Computed values

[r2SCAN meta-GGA] TbMn2Si2 (space group I4/mmm): modulus of rigidity (G) = 73 GPa, modulus of elasticity in tension = 170 GPa
[r2SCAN meta-GGA] Sm2Ni2In (space group Cmmm), (010) surface: r²SCAN ΔE_ads(F) = -2.626 eV
[r2SCAN meta-GGA] NbPO4 (space group C2/c): calculated direct gap Eg^dir = 0.68 eV
[r2SCAN meta-GGA] HfNi6Si4 (space group P-6m2): net magnetic moment μ = 0.0 μB/atom
[r2SCAN meta-GGA] BaZrTeO6 (space group P-31c): modulus of rigidity (G) = 38 GPa, modulus of elasticity in tension = 100 GPa
[G₀W₀@HSE06, with spin-orbit coupling where it matters, at 300 K] Mg16SiC7 (space group Fm-3m), start: HSE06, carriers: holes: m*_DOS (holes, G0W0) = 1.41 m0
[r2SCAN meta-GGA] BaPtZn (space group P6_3/mmc), (10-12)-oriented surface: E_vac − EF = 2.8 eV
[r²SCAN+rVV10] SiS2 (space group P2_1/c): cell volume per atom = 23 Å³/atom; vs experiment: SiS2 (I-42d): volume = 21.34 Å³/atom (diffraction)